* WGe2 (space group #180): optB88-vdW average DOS within approximately ±0.4 eV of the Fermi level 0.367 states/eV per atom
* UCoP2 (space group #129), (1 0 0) facet, 7.3 Å thick layer: BEEF-vdW (remark: doubtful: it includes the strain energy of another functional's geometry) γ_surf 1.6 J/m²
* Ti5GeSb2 (space group #140), (1 0 1) facet, 6.9 Å thick layer: r2SCAN average distance from each atom to its closest neighbor 2.666 Å, film thickness (nucleus to nucleus) 5.646 Å, minimum distance between any two atoms 2.583 Å
* Zr5MoRh4 (space group P4/mmm), (110) surface, 9.3 Å film: rMS-RPBEl (remark: doubtful: it includes the strain energy of another functional's geometry) γ_surf 1.7 J/m²
* Ag3Hg2In3Te4Se4 (space group #3): r2SCAN avg. distance from Te to its 4 NNs 2.798 Å, avg. distance from Se to its 4 NNs 2.670 Å
* ScNi2B (space group P3212), Fe substituting for Ni, 1 in 18: PBEsol substitutional energy 0.7 eV
* B7N4P3 (space group #8), 2D sheet, layer count 1: HSE06+D3 calculated smallest valence-to-conduction band gap at the same k-point 2.208 eV
* Ni2Si (space group #59), (0 1 0) facet, 7.5 Å thick layer: PBEsol calculated bandgap energy 0.0 eV [lab value: bulk Ni2Si (Pnma): band gap 0 eV (metallic, no gap)]
* Al3PAs2 (space group #5), (1 0 0) facet, 5.9 Å thick layer: PBEsol γ_surf 0.9 J/m²
* chalcopyrite AgInS2 (space group #122): PET-MAD-S 1.6 (machine-learned potential) average volume per atom 25 A^3/atom [lab value: volume 24.16 Å³/atom (diffraction)]
* ScNiAl4 (space group #11): BEEF-vdW average DOS within approximately ±0.4 eV of the Fermi level 0.332 states/eV per atom
* CuHg2InSe4 (space group Cm), (010) surface, 4.2 Å film: PBEsol+D3 electron affinity 3.7 eV